Calculated properties

| Crystal | Space group | Case | Theory | Remark | Result | observed |
|---|---|---|---|---|---|---|
| Ti2Si(100) surface | I4/mcm | 15.2-Å-thick slab | HSE12s | - | electron work function 2.82 eV | - |
| TaNb5As2P4 | P1 | W replacing Ta, 1 in every 4 substituted | PET-MAD-S 1.6 (machine-learned potential) | - | substitution energy E_sub 1.35 eV | - |
| alpha-Li2IrO3 | C2/m | - | r²SCAN+rVV10 | - | theoretical band gap E_g 0.47 eV | band gap = 0.34 eV (optical conductivity onset) |
| Pd7SnP2(110) surface | Fmmm | 5.9-Å-thick slab | HISS | doubtful: it includes the strain energy of another functional's geometry | E_surf 1.09 J/m^2 | - |
| Mn2Pd3AgAu5 | Cm | - | DFT (PBEsol) | - | crystal density 14.64 g/cm3; ⟨d_NN⟩ 2.774 Å; lattice parameter a 8.906 Å; cell length b 3.954 Å; lattice constant c 10.18 Å; cell angle beta (conventional cell) 105.6 ° | - |
| MgZnSe2 | Pmn21 | (100) surface, 4.1 Å film | DFT (PBEsol) | - | electron affinity χ 3.35 eV | - |
| Rb2FeSe2O6 | R-3m | - | r2SCAN meta-GGA | - | theoretical widest gap in the density of states around E_F 1.452 eV; theoretical HOMO-LUMO gap 0.982 eV | - |
| Cd5S2Se2Te | Cm | - | Stillinger-Weber (force field) | - | Hill-averaged shear modulus G_H 31.29 GPa; Young's modulus (Voigt–Reuss–Hill average) 78.58 GPa; VRH Poisson's ratio 0.256; longitudinal sound speed in the polycrystalline material 4.172 km s⁻¹; transverse wave speed c_T in a polycrystalline solid 2.390 km s⁻¹; Debye temperature from elastic constants 261.4 K | - |